Compound & Space group & Functional & Incompressibility [GPa] & lab value \\
\hline
Pa$_{3}$SnN$_{4}$ & P4/mmm & r2SCAN & 127 & - \\
LuGaO$_{3}$ & R-3 & r2SCAN & 192 & - \\
FeCo6Si3 & P21/m & r2SCAN & 235 & - \\
NaDyF$_{4}$ & P3 & r2SCAN & 88 & - \\
Mg$_{4}$BeSi$_{10}$O$_{25}$ & P2/c & r2SCAN & 65 & - \\
CoNi$_{3}$Be$_{5}$ & P-31m & r2SCAN & 186 & - \\
PrNi$_{2}$AlSi$_{2}$ & Cmmm & PBEsol & 140 & - \\
K3Lu(AsO4)2 & P-3m1 & r2SCAN+rVV10 & 56 & - \\
Mn$_{3}$Si & Fm-3m & r2SCAN & 194 & - \\
MnNi$_{2}$ & I4$_{1}$/amd & r2SCAN & 174 & - \\
HgZn$_{10}$Tl & I4$_{1}$/amd & PBEsol & 76 & - \\
Na$_{2}$Cd$_{3}$SnO$_{6}$ & P3$_{1}$12 & r2SCAN & 111 & - \\
W2Tc5Ge2 & I4/mmm & PBEsol & 280 & - \\
AlTi4Si2N8 & R3m & PBEsol & 125 & - \\
TiVMoB$_{6}$ & P6mm & r2SCAN & 290 & - \\
Sb$_{4}$Se$_{5}$S & R-3m & r2SCAN+rVV10 & 36 & - \\
Ba$_{3}$MoN$_{3}$ & P6$_{3}$/m & r2SCAN & 39 & - \\
Si$_{2}$TeS$_{3}$ & P2$_{1}$ & r2SCAN+rVV10 & 15 & - \\
MnSi & P4/mmm & r2SCAN & 131 & MnSi (P213): bulk modulus = 167 GPa (X-ray diffraction in a diamond anvil cell) \\
Mn2NSe & I-42d & r2SCAN & 90 & - \\
ScHf$_{2}$Ta$_{3}$C$_{6}$ & C2/m & r2SCAN & 279 & - \\
Ba$_{3}$Si$_{4}$H$_{2}$ & C2/c & r2SCAN & 34 & - \\
CaAl$_{3}$ & P6$_{3}$/mmc & r2SCAN & 63 & - \\
TlAg3In2S6 & C222 & r2SCAN+rVV10 & 61 & - \\